DFT results

With PBE0@PBE, we obtain for Ga2SeTe (P-3m1) a calculated band gap of 1.68 eV. Measurements on GaTe0.5Se0.5 (alloy, monoclinic, C2/m) find a band gap of 1.8 eV (nanostructure, photoluminescence).

With HSE06, we obtain for InAlPAs (P3m1) a calculated band gap of 1.66 eV.

With r²SCAN, we obtain for the (11-20) surface of TiTaAlC (P-3m1) (4.6 Å film) a calculated band gap of 0.00 eV.

With HSEsol, we obtain for a (11-20)-oriented germanium monosulfide surface (R3m) (15.0 Å film) (remark: doubtful: the cells may differ in a second way, such as a distortion that only some of them made, so their differences needn't come from the stated change) a calculated band gap of 1.06 eV. Measurements on bulk GeS (orthorhombic layered, Pnma) find a band gap of 1.69 eV (80 K, optical absorption).

With PBE, we obtain for HfSnO4 (P-421m) a calculated band gap of 2.37 eV.

Calculations on zinc-blende aluminum arsenide with PBEsol yield a calculated band gap of 1.34 eV. When it is measured, the band gap is 2.17 eV (300 K, indirect).

Calculations on CrTaO4 (I41md) with PBEsol yield a calculated band gap of 0.89 eV. When CrTaO4 (alloy, P42/mnm) is measured, the band gap is 2.82 eV (UV-vis diffuse reflectance).

With PBE+D2, we obtain for InGaS2 (R3m) a calculated band gap of 0.93 eV.

Calculations on AgCu2Sn (Fm-3m) with PBEsol yield a calculated band gap of 0.00 eV.

With HSE06@PBE, we obtain for a 2D slab of MoSe4W (C2/m) (2 layers) a calculated band gap of 1.68 eV. In experiments on Mo0.5W0.5Se2 (monolayer, P63/mmc), the optical gap is 1.57 eV (monolayer, 300 K, photoluminescence).

Calculations on CdK4O6Zn3 (P1) with HSE06 yield a calculated band gap of 2.73 eV.

With PBE+U, we obtain for CdMgO6Ti2 (R3) a calculated band gap of 3.06 eV.

Calculations on a sheet of Sb6SSe4Te4 (Cm) (1 layer) with HSE06@PBE yield a calculated band gap of 1.06 eV.

With r2SCAN+D3(BJ), we obtain for a 2D slab of Ga4Se3Te (P2/m) (2 layers) a calculated band gap of 1.70 eV.

With HSE06, we obtain for a (010)-oriented O5TaV surface (P21/m) (9.4 Å film) a calculated band gap of 2.64 eV.

Calculations on a (100)-oriented BiBrO2Sr surface (Cmcm) (8.8 Å film) with PBE yield a calculated band gap of 1.32 eV.

With PBE0@PBE, we obtain for a 2D slab of rhombohedral bismuth triselenide (R-3m) (1 layer) a calculated band gap of 2.03 eV. In the lab, Bi2Se3 (tetradymite-type layered, R-3m) shows an optical gap of 0.52 eV (few layers, film, 6 layers, optical absorption).

With r²SCAN, we obtain for a (100)-oriented NiPtSi surface (I-4m2) (5.8 Å film) a calculated band gap of 0.00 eV. As measured, bulk NiPtSi (P-62m) has a band gap of 0 eV (metallic, no gap).

Calculations on GeO4Si (F222) with HSE06@PBE yield a calculated band gap of 5.33 eV.

Calculations on O4SiSn (Cmmm) with RPBE yield a calculated band gap of 1.22 eV.

Calculations on a (010)-oriented Si6VW2 surface (C2/m) (6.7 Å film) with PBEsol yield a calculated band gap of 0.00 eV.

Calculations on β-quartz silicon dioxide with HSE06@PBE yield a calculated band gap of 7.49 eV. When SiO2 (quartz, P3121) is measured, the band gap is 9.0 eV (approximate).

With PBE, we obtain for BiO3Ti (P4mm) a calculated band gap of 0.00 eV.

With PBE0@PBE, we obtain for a (010)-oriented SSeZn2 surface (Cm) (7.8 Å film) a calculated band gap of 4.19 eV.

With r2SCAN+D3(BJ), we obtain for a 2D slab of AsCd2I (P3m1) (3 layers) a calculated band gap of 0.00 eV.

With PBE+D3(BJ), we obtain for a 2D slab of indium monosulfide (R3m) (1 layer) a calculated band gap of 1.87 eV. When bulk InS (orthorhombic, Pnnm) is measured, the band gap is 1.9 eV.

Calculations on a (110)-oriented tantalum(V) oxide surface (Cmmm) (3.7 Å film) with PBE0@PBE yield a calculated band gap of 5.44 eV. As measured, bulk Ta2O5 (phase not stated) has a band gap of 3.9 eV.

Calculations on a (100)-oriented NbPS4 surface (I-4) (5.6 Å film) with HSE06 (remark: doubtful: the cells may differ in a second way, such as a distortion that only some of them made, so their differences needn't come from the stated change) yield a calculated band gap of 1.93 eV.

Calculations on a 2D slab of IPZn2 (R3m) (2 layers) with HSE06@PBE yield a calculated band gap of 1.99 eV.

With HSE06@PBE, we obtain for a 2D slab of Ga5InSeTe5 (Cm) (1 layer) a calculated band gap of 1.90 eV.

Calculations on a (100)-oriented CaIn surface (I4/mmm) (10.9 Å film) with PBEsol yield a calculated band gap of 0.00 eV.

Calculations on BiSb5Se3Te6 (Cm) with r²SCAN yield a calculated band gap of 0.25 eV.